DFT results

Sc4AlN5 (space group Immm), +1.5% biaxial strain in the (001) plane by r2SCAN → a 3.161 Å, b lattice parameter 4.526 Å, lattice constant c 15.47 Å, theoretical density 4.153 g/cm3, nearest-neighbor distance averaged over all atoms 2.187 Å, minimum first-shell distance around Al 2.131 Å
wurtzite CuCl (space group P6₃mc) by PBEsol → a 3.719 Å, lattice constant c 6.195 Å, theoretical density 4.431 g/cm3, nearest-neighbor distance averaged over all atoms 2.274 Å, minimum first-shell distance around Cl 2.274 Å, longest Cl–neighbour distance in the first coordination sphere 2.299 Å; vs experiment: a = 3.91, c = 6.42 Å (wurtzite, 298 K); CuCl (nantokite, F-43m): density 4.136 g/cm³ (298 K)
CoTiSi (space group P6̄2m), ε_biax = +1% in the (0001) plane by PBE → a 6.084 Å, lattice constant c 3.679 Å, theoretical density 5.698 g/cm3, nearest-neighbor distance averaged over all atoms 2.427 Å, minimum first-shell distance around Si 2.350 Å, longest Si–neighbour distance in the first coordination sphere 2.622 Å
D019 SnTi₃ (space group P6₃/mmc) by r2SCAN → a 5.891 Å, lattice constant c 4.752 Å, theoretical density 6.099 g/cm3, nearest-neighbor distance averaged over all atoms 2.917 Å; vs experiment: a = 5.92, c = 4.76 Å (D0_19), density 6 g/cm³
Pt2Se3Te (space group P-3m1), -1% biaxial strain in the (0001) plane by r2SCAN+D3(BJ) → a 3.785 Å, lattice constant c 20.91 Å, theoretical density 9.665 g/cm3, nearest-neighbor distance averaged over all atoms 2.557 Å, minimum first-shell distance around Pt 2.526 Å, longest Pt–neighbour distance in the first coordination sphere 2.645 Å
rhombohedral NbNaO₃ (space group R3c), ε_biax = +0.8% in the (0001) plane by PBEsol → a 5.527 Å, lattice constant c 13.63 Å, theoretical density 4.529 g/cm3, nearest-neighbor distance averaged over all atoms 2.003 Å, minimum first-shell distance around Na 2.441 Å, longest Na–neighbour distance in the first coordination sphere 2.550 Å; vs experiment: unstrained NbNaO3 (Pbcm): density 4.57 g/cm³ (theoretical (X-ray) density); unstrained NbNaO3 (R3c): a = 5.481, c = 13.685 Å (12 K, neutron powder diffraction)
CrNb₄TaN₆ (space group P3m1), +1.6% strain applied along the [112̄0] axis by r2SCAN → a 2.927 Å, lattice constant c 16.89 Å, theoretical density 9.038 g/cm3, nearest-neighbor distance averaged over all atoms 2.183 Å, minimum first-shell distance around Nb 2.198 Å, longest Nb–neighbour distance in the first coordination sphere 2.238 Å
FeCo3Ni (space group Cm) by PBEsol → a 8.135 Å, b lattice parameter 2.453 Å, lattice constant c 6.040 Å, theoretical density 9.184 g/cm3, nearest-neighbor distance averaged over all atoms 2.443 Å, angle between the a and c axes of the conventional cell 119.1 degrees
AgSbSeTe (space group P3m1), ε_biax = +2% in the (0001) plane by PBE → a 4.320 Å, lattice constant c 6.783 Å, theoretical density 6.607 g/cm3, nearest-neighbor distance averaged over all atoms 2.974 Å, minimum first-shell distance around Se 2.950 Å, longest Se–neighbour distance in the first coordination sphere 2.980 Å
Sn₃Sr₂BaO₉ (space group P4/mmm) by r2SCAN → a 4.090 Å, lattice constant c 12.27 Å, theoretical density 6.577 g/cm3, nearest-neighbor distance averaged over all atoms 2.207 Å
Ca₃AsPO₈ (space group R3m) by PBEsol → a 5.370 Å, lattice constant c 18.70 Å, theoretical density 3.778 g/cm3, nearest-neighbor distance averaged over all atoms 1.776 Å
Ga₂NP (space group P3m1) by PBE → a 3.552 Å, lattice constant c 5.898 Å, theoretical density 4.752 g/cm3, nearest-neighbor distance averaged over all atoms 2.089 Å
MnP-type PdGe (space group Pnma), -1% uniaxial strain along [100] by PBE → a 5.776 Å, b lattice parameter 3.619 Å, lattice constant c 6.324 Å, theoretical density 8.997 g/cm3, nearest-neighbor distance averaged over all atoms 2.512 Å, minimum first-shell distance around Ge 2.512 Å; vs experiment: PdGe (Pnma): a = 5.782, b = 3.481, c = 6.259 Å (on the paper's own axes)
ordered Zr₀.₅Ti₀.₅Si₂ (space group F222), +1.2% strain applied along the [100] axis by PBE → a 5.030 Å, b lattice parameter 8.501 Å, lattice constant c 8.772 Å, theoretical density 4.452 g/cm3, nearest-neighbor distance averaged over all atoms 2.609 Å, minimum first-shell distance around Ti 2.641 Å
Zr2S3Te (space group P3m1), +3% biaxial strain in the (0001) plane by PBE+D3(BJ) → a 3.702 Å, lattice constant c 12.11 Å, theoretical density 4.694 g/cm3, nearest-neighbor distance averaged over all atoms 2.648 Å, minimum first-shell distance around S 2.539 Å, longest S–neighbour distance in the first coordination sphere 2.625 Å
ReMoS₄, 2D sheet by PBE → a 3.139 Å, b lattice parameter 5.558 Å, nearest-neighbor distance averaged over all atoms 2.396 Å, height difference Δz between the highest and lowest atoms 3.273 Å